Simulation summary

| crystal | symmetry | case | functional | remark | result | experiment |
|---|---|---|---|---|---|---|
| ScGeSbTe4 | Cmme | - | PET-OMat-S (machine-learned potential) | - | atomic volume 31 Å3/atom | - |
| B6N5Sb | Amm2 | - | rev-vdW-DF2 | - | average DOS within approximately ±0.4 eV of the Fermi level 0.128 states/eV per atom | - |
| Ca2BiH | P-6m2 | 6 GPa | HSE06@PBE | - | calculated electronic band gap 2.0 eV | - |
| SnCdS2 | P4/mmm | - | DFT (PBEsol) | - | average DOS within approximately ±0.2 eV of the Fermi level 0.189 states/eV per atom | - |
| MnCoP | Pnma | - | DFT (PBEsol) | - | net magnetization 0.9 Bohr magnetons per atom | net moment 1.01 μB/atom (from the magnetisation) |
| B3 AlP | - | - | LDA (VWN) | - | calculated electronic band gap 1.4 eV | band gap 2.45 eV (300 K, indirect absorption edge) |
| SnO2 | Cc | - | vdW-DF-cx | doubtful | hole eff. mass (directional harmonic avg.) 4.292 m_0 | - |
| L12 YAl3 | - | - | DFT (PBEsol) | - | calculated electronic band gap 0.0 eV | - |
| Ti4CN3 | R-3m | under biaxial strain of +0.75% in the (0001) plane | DFT (PBEsol) | - | cell length a 3.012 Å; unit-cell parameter c 29.17 Å; calculated density 5.336 g/cm³; mean nearest-neighbour distance 2.116 Å; shortest bond length from Ti to its first coordination sphere 2.111 Å; longest Ti bond length in the first coordination shell 2.141 Å | - |
| Fe2CoNiB2 | Fmm2 | - | WC | - | average DOS within approximately ±0.2 eV of the Fermi level 1.047 states/eV per atom; spin polarization around the Fermi energy -26.25 %; largest on-site spin moment 1.436 Bohr magnetons | - |
| LiVO2 | I4_1/amd | -2.4% [110] uniaxial strain | MACE-MPA-0 (machine-learned potential) | - | atomic volume 10 Å3/atom | - |
| PbZnS2 | P-6m2 | - | r2SCAN meta-GGA | - | average DOS within approximately ±0.2 eV of the Fermi level 0.104 states/eV per atom | - |
| MoCr3O8 | P2/m | - | DFT (PBEsol) | - | net magnetization 0.6 Bohr magnetons per atom | - |
| W3GaN | Pm-3m | - | DFT (PBEsol) | - | atomic volume 14 Å3/atom | - |
| MgZn4S5 | R3m | - | MACE-MPA-0+D3(BJ) (machine-learned potential) | - | bulk modulus B0 73 GPa | - |
| marcasite-type FeSe2 | - | +2% equibiaxial strain in (010), other strain components zero | DFT (PBE) | without LO-TO splitting | highest optical phonon frequency at Γ 288 cm-1 | - |
| Cr3O | P-31c | - | DFT (PBE) | - | average DOS within approximately ±0.4 eV of the Fermi level 1.125 states/eV per atom | - |
| Ti6VC2N5 | R3m | +0.5% biaxial strain in the (0001) plane | PET-OMat-S (machine-learned potential) | - | atomic volume 10 Å3/atom | - |
| NbZrTi2Si4 | Pmmm | - | DFT (PBEsol) | - | average DOS within approximately ±0.2 eV of the Fermi level 0.543 states/eV per atom | - |
| Ba3ZrTi2O9 | Pmm2 | - | r²SCAN+rVV10 | - | average electron effective mass 0.81 m_0 | - |
| HfGe3O8 | P-42m | - | r2SCAN meta-GGA | - | formation energy per atom -2.1 eV atom⁻¹ | - |
| CdHgTe2 | R3m | - | DFT (PBEsol) | - | atomic volume 34 Å3/atom | - |
| Hf2Zr4C3N3 | Cm | - | r2SCAN meta-GGA | - | calculated electronic band gap 0.0 eV | - |
| SrCaSn2O6 | P4/mmm | - | DFT (PBEsol) | - | average electron effective mass 0.21 m_0 | - |